Computed values

## Ti4Ta7WRe3Al [Fm-3m]
PBEsol results
formation energy: -0.14 eV atom⁻¹

## Ag$_{8}$Ga$_{7}$MoTe$_{4}$S$_{12}$ [P1, triclinic]
r²SCAN results
D$_{calc}$: 5.14 g cm⁻³
decomposition energy ΔE$_{d}$ (compound minus competing phases): 103 meV atom⁻¹
cohesive energy E$_{c}$: 3.38 eV atom⁻¹

## Zr2TlC [P63/mmc]
r²SCAN results
D$_{calc}$: 8.92 g cm⁻³
decomposition energy ΔE$_{d}$ (compound minus competing phases): -64 meV atom⁻¹
cohesive energy E$_{c}$: 6.02 eV atom⁻¹
total density of states (TDOS) at E$_{F}$: 0.28 per eV per atom
experiment: density = 9.17 g/cm³ (M2AX (211 MAX phase), theoretical density from lattice parameters)

## Cs$_{3}$Mo$_{5}$RuSb$_{3}$Se$_{3}$ [Amm2, orthorhombic]
r²SCAN+rVV10 results
net magnetization: 0.00 μ_B/atom

## TlSr2Cr2OsO12 [C2/c]
r²SCAN results
D$_{calc}$: 5.34 g cm⁻³
decomposition energy ΔE$_{d}$ (compound minus competing phases): 38 meV atom⁻¹
cohesive energy E$_{c}$: 5.06 eV atom⁻¹

## brannerite-type magnesium metavanadate [C2/m, monoclinic]
DD-r²SCANH results
energy by which the lowest direct gap exceeds the band gap with the DD-r2SCANH functional: 0.01 eV

## Nd$_{3}$Si$_{6}$N$_{11}$ [P4bm, tetragonal], ion: Cu, by: interstitial, directions: 1
HSE06 (on a learned potential's structures, which DFT didn't relax again where its forces were small, with any size correction from that potential's own relaxations, and in HSEsol's lattice) results
lowest barrier to long-range interstitial Cu migration with the HSE06 hybrid functional: 3.92 eV

## BaCaCdGa$_{2}$GeO$_{8}$ [Pc, monoclinic]
r²SCAN results
mean atomic volume: 14.5 Å³ per atom

## Si3C2S2 [P-4m2]
r²SCAN+rVV10 results
formation energy: -0.42 eV atom⁻¹

## LuNi [Pnma]
r²SCAN results
mean atomic volume: 18.5 Å³ per atom

## Gd$_{2}$AlO$_{3}$N [I4mm, tetragonal]
r²SCAN results
net magnetization: 0.00 μ_B/atom

## TlBa$_{2}$F$_{7}$ [P2$_{1}$2$_{1}$2$_{1}$, orthorhombic]
r²SCAN results
incompressibility: 60 GPa

## Ca$_{2}$Zr$_{3}$Ge$_{4}$ [P4$_{1}$2$_{1}$2, tetragonal]
PBEsol results
shear modulus of elasticity: 54 GPa
E-modulus: 136 GPa

## Ba$_{4}$Mg$_{2}$Cd$_{2}$SbAs$_{3}$F$_{4}$ [Cmm2, orthorhombic]
r²SCAN results
calculated band gap: 1.61 eV

## AcRuO$_{3}$ [Pnma, orthorhombic], neutral vacancy on the O sublattice
r²SCAN+U results
change in total cell magnetization due to one vacancy: 0.00 μB

## Ni2Si [P-62m]
r²SCAN, from the Fermi surface results
average unscreened plasma frequency: 4.02 eV
experiment: Ni2Si (Pnma): plasma energy = 2.4 eV (optical)

## RbNaAl2Si2 [Pmma]
r²SCAN results
D$_{calc}$: 2.40 g cm⁻³
decomposition energy ΔE$_{d}$ (compound minus competing phases): 16 meV atom⁻¹
cohesive energy E$_{c}$: 3.17 eV atom⁻¹
total density of states (TDOS) at E$_{F}$: 0.15 per eV per atom

## Pb2ZnSi2O7 [Fddd]
DD-r²SCANH with spin-orbit coupling results
energy by which the lowest direct gap exceeds the band gap with the DD-r2SCANH functional: 0.11 eV

## In2ThBr6 [C2/c]
r²SCAN+rVV10 results
net magnetization: 0.00 μ_B/atom

## Ba$_{2}$Zr$_{9}$C$_{6}$Bi$_{4}$ [R-3, rhombohedral]
r²SCAN results
remark: the magnetic order is undecided
largest atomic magnetic moment: 0.05 μB
saturation magnetization: 0.04 T
absolute spin polarisation at the Fermi level: 3 %

## La8Ni3CoO16 [Pmma]
r²SCAN+U results
calculated band gap: 2.31 eV

## FeAsSe [P2$_{1}$/c, monoclinic]
HSE06 results
calculated band gap: 1.14 eV
experiment: band gap = 0.6 eV (arsenopyrite type, ceramic, thermal gap, from resistivity at 600-900 K, resistivity vs temperature)

## Th$_{3}$Ni$_{3}$Sb$_{4}$ [I-43d, cubic]
r²SCANh results
net magnetization: 0.00 μ_B/atom

## diyttrium trisulfate (Y$_{2}$(SO$_{4}$)$_{3}$) [R-3c, rhombohedral]
an estimate of Ce³⁺'s light (PBEsol ΔSCF and a learned potential's force constants, scaled to measurement) results
estimated Ce³⁺ 5d–4f photoluminescence (PL) energy: 3.93 eV